First-principles data

crystal; space group; method; mean atomic volume [Å3/atom]; experimental value
tetragonal Ag2CdGeO4; I-4, No. 82; r2SCAN; 14; -
BaNi5Sb3; Cmcm; r2SCAN; 18; -
rhombohedral La3BiS6; R-3, No. 148; r²SCAN+rVV10; 29; -
monoclinic Mg4SiS6; Cc, No. 9; r2SCAN; 22; -
AlZr3N2; P63/mmc; r2SCAN; 15; -
tetragonal Hg2SiSe4; I-42m, No. 121; r²SCAN+rVV10; 27; -
CuGaTeS; Cc; HSEsol; 22; -
tetragonal NbMo7; P4/mmm, No. 123; r2SCAN; 16; -
orthorhombic PtGeSe; Pca21, No. 29; r²SCAN+rVV10; 18; volume 18.24 Å³/atom (diffraction)
tetragonal CaSc4Rh5; P4/mmm, No. 123; r2SCAN; 17; -
monoclinic Na2Ca3I8; C2/m, No. 12; HSE06; 43; -
triclinic ordered CuIn0.5Al0.5Se1.5S0.5; P1, No. 1; r2SCAN; 22; -
triclinic (XeF2)(N2O4); P-1, No. 2; rev-vdW-DF2; 16; -
orthorhombic PdSeS; P212121, No. 19; HSE06+D3; 20; -
monoclinic RhSnS; P21/c, No. 14; optB88-vdW; 19; -
NiHfF6; R-3; r2SCAN; 14; -
Sn4Se4Br; I4/m; r²SCAN+rVV10; 29; -
triclinic Bi24B2O39; P1, No. 1; r²SCANh; 16; -
orthorhombic KNaPtTe2; Cmc21, No. 36; r²SCAN+rVV10; 31; -
pyrochlore Bi2Sn2O7; Fd-3m, No. 227; HSE06; 14; -
rocksalt MnTe; Fm-3m, No. 225; r²SCAN+rVV10; 24; volume 26.73 Å³/atom (diffraction)
orthorhombic SnAs4O12; Pbcn, No. 60; r2SCAN; 16; -
AgMg2F5; Cmcm; r2SCAN; 12; -
monoclinic Cu2CdGeTe2Se2; C2, No. 5; r2SCAN; 26; -